pyrite FeSe2: theory against experiment

### Lattice constant a
| source | value | notes |
|---|---|---|
| PBE+D3(BJ) | 5.714 Å | calculated |
| PBEsol | 5.692 Å | calculated |
| expt. | 5.776 Å | powder |
| expt. | 5.786 Å | pyrite, single crystal, synthesised at 65 kbar, up to 0.05 Se deficiency per formula unit |
| expt. | 5.783 Å | pyrite, synthesized under high pressure |

### Density
| source | value | notes |
|---|---|---|
| PBE+D3(BJ) | 7.613 g/cm³ | calculated |
| LDA | 7.91 g/cm³ | calculated |
| PBEsol | 7.7 g/cm³ | calculated |
| r²SCAN+rVV10 | 7.48 g/cm³ | calculated |
| r²SCAN | 7.39 g/cm³ | calculated |
| expt. | 7.34 g/cm³ | dzharkenite, pyrite type, from X-ray cell |